Computed values

PET-OMat-S (machine-learned potential) gives Fe5CoNi (space group Cm) (biaxial ε_∥ = -4.5%, (100) plane) a volume of 11.1 Å³ per atom. GGA-PBEsol predicts that LiSn2Cl5 (space group P1) has a mean electron effective mass of 0.66 electron masses. SCAN predicts that Mg3PN3 (space group P63/mmc) has a volume of 12.9 Å³ per atom. PET-MAD-S 1.6 (machine-learned potential) gives RbVN2 (space group Fd-3m) a shear modulus (Hill average) of 41.14 GPa, a Young's modulus (Hill average) of 110.2 GPa, an elastic constant C11 of 144.7 GPa, an elastic constant C12 of 99.48 GPa, an elastic constant C44 of 61.42 GPa and a Poisson's ratio (Hill average) of 0.340. PET-OMat-S+D3(BJ) (machine-learned potential) gives C12H8AuN5O3 (space group C2) (biaxial ε_∥ = -0.75%, (001) plane) a volume of 11.1 Å³ per atom. r2SCAN+D3(BJ) predicts that Y2Pd3ZnSi4 (space group P-4m2) (+2% biaxial strain in the (001) plane) has a density of states within about 0.2 eV of the Fermi level of 0.276 states/eV per atom, an energy relative to the unstrained cell of 4.996 meV/atom and a mean in-plane stress, positive in tension of 2.629 GPa. r²SCAN predicts that ordered In0.6Al0.4P (space group C2/m) has a volume of 18.9 Å³ per atom. MEAM (force field) gives Fe2Pt7 (space group P-31m) (uniaxial [0001] strain of +1%) an energy relative to the unstrained cell of 1.066 meV/atom and a uniaxial stress, positive in tension of 2.354 GPa. When Sr3Ru2O7 (I4/mmm) is measured, a = 3.887, c = 20.732 Å (295 K, powder X-ray diffraction). r²SCAN predicts that Sr3Ru2O7 (space group I4/mmm) has a lattice constant a of 3.945 Å, a lattice constant c of 20.34 Å, a density of 6.054 g/cm³ and a mean distance to the nearest neighbour of 2.124 Å. GGA-PBEsol gives ordered Ta2.5Nb2.5Mn (space group Pmm2) (Pmm2 ordered phase, 41% dissimilar pairs) a density of states within about 0.4 eV of the Fermi level of 1.022 states/eV per atom and an energy relative to the Pmmm order of -2.288 meV/atom. DFT-LDA gives Mg3TaAu4 (space group P4/mmm) a density of states within about 0.2 eV of the Fermi level of 0.374 states/eV per atom. r²SCAN predicts that Ti5W3CN3 (space group Imm2) (pressure: 8 GPa) has a density of states within about 0.4 eV of the Fermi level of 0.564 states/eV per atom. r²SCAN predicts that SrRhO6Br (space group P312) has a volume of 13.5 Å³ per atom. MS-PBEl gives MoSiO2 (space group P3m1) (pressure: 2 GPa) a calculated band gap of 0.00 eV. MACE-MPA-0 (machine-learned potential) gives NiPdIn2 (space group Pmm2) (biaxial ε_∥ = +0.5%, (001) plane) an energy relative to the unstrained cell of 0.425 meV/atom and a mean in-plane stress, positive in tension of 0.801 GPa. GGA-PBEsol gives Zr5Sb4 (space group P63/mcm) a volume of 21.6 Å³ per atom.